First-principles data

GaCu2Zr in P6_3/mmc by hybrid DFT (HSE06) -> calculated E_gap 0.0 eV
In2AlN2P in Imm2 by HISS -> calculated E_gap 1.3 eV
Co in R-3m, (0001) surface, 14.7 Å film by r2SCAN+rVV10 (remark: doubtful) -> spin polarization near EF -63.76 %
AlGaInScO6 in R3 by DFT (PBEsol) -> static dielectric constant ε0 30
In2ScN3 in P3m1, neutral vacancy on the In sublattice (site 2 of 2), 24-atom cell by DFT (r2SCAN) -> net spin magnetisation per cell 3 Bohr magnetons, highest spin moment of any atom 0.528 Bohr magnetons
MgZr2Rh in P4mm, (110) surface, 4.6 Å film by DFT (r2SCAN) -> vacuum work function 3.6 eV
(11-20) Al2PtCa surface in R3m, 10.8 Å film by MS0 (remark: doubtful: it includes the strain energy of another functional's geometry) -> surface energy γ 1.2 J/m^2
CaLaS2, (110) film, about 12 Å thick ({100} on the underlying cubic axes), with Pb for the outermost Ca by DFT (r2SCAN) -> electronic density of states near the Fermi level (within about 0.2 eV) 0.578 states/eV per atom
Ga7P3As2Sb2 in Cm by DFT (LDA) (remark: doubtful: it includes the strain energy of another functional's geometry) -> E_f -0.3 eV atom⁻¹
(1 1 0) GaMnB surface in Cmmm, 8.3 Å film by DFT (r2SCAN) -> calculated E_gap 0.0 eV
Sn5S4Se6 in P3m1, neutral vacancy on the S sublattice (site 4 of 4), 45-atom cell by r2SCAN+D3(BJ) -> calculated maximum gap around the Fermi energy 0.853 eV, calculated energy separation between the highest filled and lowest empty states 0.853 eV [experimental value: undoped SnS0.8Se1.2 (alloy, P-3m1): band gap 1.53 eV (300 K, piezoreflectance)]
AlZr4C2Sb in P-6m2, neutral vacancy on the Sb sublattice, 32-atom cell by HSE12s -> electronic density of states near the Fermi level (within about 0.4 eV) 0.391 states/eV per atom
FeSb2O6 in P4_2/mnm, neutral vacancy on the Fe sublattice, 36-atom cell by hybrid DFT (HSE06) -> electronic density of states near the Fermi level (within about 0.4 eV) 0.094 states/eV per atom, spin polarization near EF -95.00 %, net spin magnetisation per cell 14.02 Bohr magnetons, highest spin moment of any atom 4.210 Bohr magnetons
Fe12NbTa3 in Im-3m by DFT (PBEsol) -> E_f -0.1 eV atom⁻¹
(1 1 0) Pt2Ta surface in I4/mmm, 11.9 Å film by HSE03+SOC -> electronic density of states near the Fermi level (within about 0.2 eV) 0.418 states/eV per atom
RbNiBr3 (rubidium nickel tribromide) in P6_3/mmc by PET-OMat-S (machine-learned potential) (remark: not the ground state) -> V/N 30 Å³ per atom [experimental value: volume 28.40 Å³/atom (diffraction)]
(1 0 0) SnAgNi2 surface in Ama2, 6.6 Å film by DFT (PBEsol) -> surface energy γ 1.1 J/m^2
HgZnMg6Se6Te2 in Cm by r2SCAN+D3(BJ) -> conduction-band effective mass 0.20 m_e
(10-11) AlB2-type chromium diboride surface, 3.9 Å film by DFT (PBEsol) -> surface energy γ 2.1 J/m^2
(11-20) Pd2SrBaP2 surface in P-3m1, 8.3 Å film by mBEEF (remark: doubtful: it includes the strain energy of another functional's geometry) -> surface energy γ 0.9 J/m^2
Ir4VLa2Si3 in P-4m2, neutral Ir interstitial, 30-atom cell by hybrid DFT (HSE06) (remark: doubtful) -> net spin magnetisation per cell 4.153 Bohr magnetons
Mn2LaSiN in Cmcm by DFT (PBEsol) (remark: not the ground state) -> lattice parameter a 3.801 Å, lattice parameter b 10.64 Å, c-axis lattice parameter 6.950 Å
NiCa6As2 in P-62m by DFT (PBEsol) -> V/N 26 Å³ per atom
Ga4CuIr3Sr2 in P-4m2, neutral vacancy on the Sr sublattice, 30-atom cell, from the pure elements by hybrid DFT (HSE06) (remark: doubtful: it includes the strain energy of another functional's geometry) -> defect formation enthalpy ΔHf 3.5 eV